Computed values

Calculations on O at the N position (site 2 of 2) in CNNb₂ [#187] (substitution level 1/12) with r2SCAN yield a lattice parameter a of 3.003 Å, a cell parameter along the c axis of 17.23 Å, an average distance from the dopant site to its 6 nearest neighbors of 2.274 Å and a relative variation of the volume per atom of 0.120 %.
Calculations on As₂Co₂CuO₈ (001) [#2] (6.2 Å slab) with HSE06 yield an ionisation energy of 8.1 eV.
With r2SCAN+rVV10, we obtain for CCrMoSi₂Y₂ (010) [#8] (7.4 Å slab) an E_vac − EF of 3.9 eV.
Calculations on AuCoLa₆Rh₂ [#146] with WC yield a near-Fermi-level density of states (DOS, window half-width ≈ 0.4 eV) of 0.846 states/eV per atom.
Calculations on a 2D sheet of Sb₂SeTe₂ [#12] (2 monolayers) with LDA (remark: doubtful: the gap is so narrow that the bands may be inverted) yield an orientationally averaged effective hole mass (harmonic average) of 0.214 m_e.
With MACE-MPA-0 (machine-learned potential), we obtain for a neutral Cd vacancy (next to 3 S and 1 Te) in Cd₃Mg₃S₄Te₂ [#156] (48-atom cell, μi = μi(pure element)) a ΔEf of 2.1 eV.
With r2SCAN, we obtain for P at the Se position in In₂SeTe [#166] (25% P substitution) (remark: doubtful: the k-mesh, or the interpolation on it, may be too coarse) a near-Fermi-level density of states (DOS, window half-width ≈ 0.4 eV) of 0.355 states/eV per atom.
With HSE03, we obtain for a neutral Se vacancy in a sheet of HgSe (32-atom cell) (remark: doubtful) an electron affinity of 4.1 eV.
Calculations on Sn2Ge3 [C2] with r2SCAN+rVV10 yield a near-Fermi-level density of states (DOS, window half-width ≈ 0.4 eV) of 0.034 states/eV per atom.
Calculations on a neutral O vacancy (site 4 of 4) in Na4TiO4 [P-1] (36-atom cell, from the pure elements) with r2SCAN yield a ΔEf of 5.9 eV.
Calculations on a 2D sheet of Pt₅Se₇Te₃ [#8] (2 monolayers) with r2SCAN (remark: doubtful) yield an ionisation energy of 5.2 eV.
Calculations on GeIrLaN (100) [#129] (6.0 Å slab) with PBEsol yield an E_vac − EF of 3.5 eV.
Calculations on Cr₃GaSe₈Zn₂ [#166] with PBEsol+DMFT (remark: not the ground state) yield a largest lasting magnetic moment of any d shell in the paramagnetic regime of 3.231 μB and a largest instantaneous d-electron local moment of 3.431 μB.
Calculations on Br substituting for S in UOS [P4/nmm] (1 in 8) with AM05+U (remark: doubtful) yield a near-Fermi-level density of states (DOS, window half-width ≈ 0.4 eV) of 0.155 states/eV per atom and a near-EF spin polarization of 66.68 %.
Calculations on the (100) surface of HfTiS4 [P21] (11.6 Å film) with r2SCAN yield an electron affinity of 5.6 eV.
With EV93, we obtain for Hg substituting for In in SrScPt2In [I-4m2] (1 in 5) a near-Fermi-level density of states (DOS, window half-width ≈ 0.4 eV) of 0.641 states/eV per atom.
With r2SCAN, we obtain for Cs2TiClBr5 [I4mm] a formation energy from the elements of -1.9 eV per atom.
Calculations on Cd at the Ga position in GaMg₄Rh [#140] (substitution level 1/4) with OFR2 (remark: doubtful: it includes the strain energy of another functional's geometry) yield a substitution energy of 0.4 eV.
With HSE06, we obtain for CoGeNi (101̄0) [#189] (22.8 Å slab) (remark: doubtful: it includes the strain energy of another functional's geometry) a surface energy of -2.0 J/m².
Calculations on Na substituting for Rb in RbKPdBr4 [Pmmm] (1 in 8) with r2SCAN+D3(BJ) yield a substitution energy of 0.8 eV.
With r2SCAN, we obtain for a neutral Ni vacancy (next to 6 Fe, 4 Ni and 2 Si) in Fe₅Ni₆Si [#12] (24 atoms/cell) a near-Fermi-level density of states (DOS, window half-width ≈ 0.4 eV) of 0.608 states/eV per atom, a near-EF spin polarization of -46.39 %, a total spin magnetic moment of the cell of 35.51 μB and a highest spin moment of any atom of 3.035 μB.
Calculations on AuPt₅V₄ [#123] with PBEsol yield a softest optical mode frequency at q = 0 (negative if unstable) of 38.47 1/cm.
Calculations on AsCrSe [#198] with mBEEF yield a highest spin moment of any atom of 3.130 μB.
With rev-vdW-DF2, we obtain for Ge at the Pt position (next to 11 Pt and 1 Ti) in Pt₈Ti [#139] (4.17% Ge substitution) a near-Fermi-level density of states (DOS, window half-width ≈ 0.4 eV) of 0.731 states/eV per atom.
With r2SCAN, we obtain for P substituting for N (next to 3 Mg and 3 Ta) in Mg4Ta3MnN8 [R-3m] (1 in 16) a near-Fermi-level density of states (DOS, window half-width ≈ 0.4 eV) of 0.243 states/eV per atom, a near-EF spin polarization of 30.38 %, a total spin magnetic moment of the cell of 9.257 μB and a highest spin moment of any atom of 4.144 μB.
With HSE06, we obtain for CaI₄Li₂ (110) [#12] (4.3 Å slab) a calculated electronic band gap of 4.7 eV.
With PBEsol, we obtain for LaPd₂Sn₂ (110) [#12] (13.0 Å slab) a surface energy of 1.2 J/m².
With HSE06+D3, we obtain for a 2D sheet of SSb₂Te₂ [#166] (1L nanosheet) an electron affinity of 4.1 eV.
Experiment gives Ge3Ru2 (P-4c2) a volume of 14.76 Å³/atom (diffraction). Calculations on high-temperature Ge₃Ru₂ with PBEsol yield an atomic volume of 15 Å³ per atom.
With PET-OMAD-S (machine-learned potential), we obtain for Ba₆S₄Se [#12] a B0 of 33 GPa.
With r2SCAN+rVV10, we obtain for INaNiO₆ (112̄0) [#149] (9.9 Å slab) a magnetic moment per atom of 0.1 μ_B/atom.
When TaTe4 (P4/mcc) is measured, the band gap is 0 eV (metallic, no gap). With PBEsol0, we obtain for TaTe4 [P4/mcc] a calculated electronic band gap of 0.0 eV.